rhombohedral Ga3Al4As7 (R3m), R3m order with 29% unlike pairs by r2SCAN+rVV10 (remark: doubtful: it includes the strain energy of another functional's geometry) → formation enthalpy -0.52 eV atom⁻¹
raspite (lead(II) tungstate), +0.5% uniaxial strain along [100] by HSE06 → calculated Eg^dir 3.664 eV; vs expt.: unstrained PbWO4 (P21/c): optical gap 3.75 eV (6 K, exciton band from reflectance with Kramers-Kronig analysis)
NaTaO2S (P4/mmm) by PBEsol (remark: without LO-TO splitting) → highest Γ-point phonon frequency 499 1/cm
sodium hexachloroniobate (NaNbCl6), sheet by PBE (remark: doubtful) → hole effective mass (harmonic mean over directions) 3.661 m0
orthorhombic Na2ZnS2 (Ibam) by HSE06@PBE → calculated Eg^dir 3.391 eV
alpha-bismuth trioxide by PBEsol → volume 16.2 Å³/atom; vs expt.: volume 16.51 Å³/atom (diffraction)
monoclinic MgCd2ZnO4 (Pm) by SCAN → electron band mass 0.18 m0
rhombohedral K4InTaCl12 (R-3m) by PBEsol (remark: doubtful) → electron band mass 1.81 m0
monoclinic HfSnCl8 (P2), -1.5% uniaxial strain along [100] by PBE+D3(BJ) → unit cell dimension a 6.093 Å, lattice constant b 7.401 Å, lattice parameter c 6.296 Å, mass per unit volume 3.562 g/cm^3, average nearest-neighbor distance 2.389 Å, minimum first-shell distance around Hf 2.317 Å
ScIn2GaO6 (R-3), R-3 order with 0% unlike pairs by SevenNet-0+D3(BJ) (machine-learned potential) → formation enthalpy -2.21 eV atom⁻¹
fcc calcium (Fm-3m) by PBEsol → C44 14.26 GPa, Hill-averaged Poisson ratio 0.301, longitudinal sound speed in the polycrystalline material 4.235 km/s, transverse sound velocity vt of the polycrystalline aggregate 2.260 km/s, elastic Debye temperature θD 218.6 K; vs expt.: C44 14 GPa (single crystal), Poisson's ratio 0.31 (fcc, polycrystal), longitudinal speed of sound 4.39 km/s, transverse speed of sound 2210 m/s (α (Cu type, fcc)), Debye temperature 230 K (fcc)
tetragonal zinc tin antimonide (ZnSnSb2) (I-42d), -0.8% uniaxial strain along [001] by PBEsol (remark: without LO-TO splitting) → highest Γ-point phonon frequency 202 1/cm
tetragonal CSi3 (P-4m2) by SCAN → volume 14.7 Å³/atom
KCu3MnS4 (P-43m) by revPBE → calculated Eg 0.00 eV
rhombohedral magnesium silicon nitride (MgSiN2) (R-3m) by PBEsol → formation enthalpy -1.11 eV atom⁻¹
defect chalcopyrite HgAl2Se4 (I-4), -1.5% biaxial strain in the (110) plane by PBEsol → volume 24.9 Å³/atom; vs expt.: unstrained HgAl2Se4 (I-4): volume 24.99 Å³/atom (diffraction)